DFT results

Cs₃YBr₆ in Fm-3m
functional: LDA
theoretical band gap: 3.74 eV

ordered GeSe₀.₂₅S₀.₇₅ in Pm
functional: HSE06@PBE
theoretical band gap: 1.38 eV

WReO₆ in P4/mmm, +2.4% [001]/[100] shear strain
functional: PBE
theoretical band gap: 0.00 eV

As₂Se₃ (diarsenic triselenide) in C2/m
functional: PBE+rVV10L
theoretical band gap: 0.51 eV
measured: As2Se3 (amorphous): optical gap = 1.75 eV (approximate)

ordered AlP₀.₅As₀.₅ in R3m, under uniaxial strain of -0.5% in the [0001] direction
functional: GW (G0W0 from PBE)
theoretical band gap: 2.07 eV

tetragonal perovskite lead(II) titanate
functional: HSE06
theoretical band gap: 3.22 eV

Al4HfZrC5 in R3m, +1.2% biaxial strain in the (0001) plane
functional: PBEsol
theoretical band gap: 0.00 eV

ordered AlP₀.₂₅As₀.₇₅ in Cm, Cm configuration, 42% heteroatomic pairs
functional: HSE06@PBE
theoretical band gap: 2.11 eV

Y3Sc2InN6 in Cm, -2.25% biaxial strain in the (010) plane
functional: PBEsol
theoretical band gap: 0.49 eV

CoNiGeSi in Pmc21, -1.5% uniaxial strain along [100]
functional: PBE
theoretical band gap: 0.00 eV

zinc-blende GaAs in F-43m, at 4 GPa
functional: PBEsol
theoretical band gap: 0.80 eV
measured: GaAs (F-43m) at ambient pressure: band gap = 1.42 eV (300 K)

Mn2SiWO7 in Cm
functional: SCAN
theoretical band gap: 1.35 eV

Y2O2Te in I4/mmm
functional: GW (G0W0 from PBEsol)
theoretical band gap: 2.04 eV

TaNb₂VO₁₀ in Pm, P = 8 GPa
functional: PBEsol
theoretical band gap: 1.63 eV

NaLaTi2O6 in Amm2, +5.4% shear strain between [010] and [001]
functional: HSE06
theoretical band gap: 3.75 eV

ordered Hf₀.₈Zr₀.₂C in R-3m, -2% equibiaxial strain in (0001)
functional: PBE
theoretical band gap: 0.00 eV

BeO in P42/mnm
functional: HSE06@PBE
theoretical band gap: 9.05 eV
measured: BeO (P63mc): band gap = 10.6 eV

BaSrScTaO₆ in P4₂/mmc
functional: PBEsol
theoretical band gap: 3.14 eV

ordered In₀.₈Ga₀.₂As in Imm2, +2.25% [010]/[100] shear strain
functional: HSE06
theoretical band gap: 0.44 eV
measured: In0.8Ga0.2As (alloy, zinc blende, F-43m): band gap = 0.56 eV (film, 77 K, photoluminescence)

ordered PbZr₀.₅Ti₀.₅O₃ in P4mm, +2.4% equibiaxial strain in (001)
functional: HSE06
theoretical band gap: 3.00 eV

Ni2Ge in P63/mmc, at 3 GPa
functional: vdW-DF
theoretical band gap: 0.00 eV

TiSiC₂ in R3m
functional: PBEsol
theoretical band gap: 1.23 eV

ordered PbHf₀.₅Ti₀.₅O₃ in P4mm, +1.6% equibiaxial strain in (001)
functional: PBEsol
theoretical band gap: 1.71 eV

Sc3AlN4 in C2/m, +6.75% shear strain between [100] and [010]
functional: r2SCANh
theoretical band gap: 1.31 eV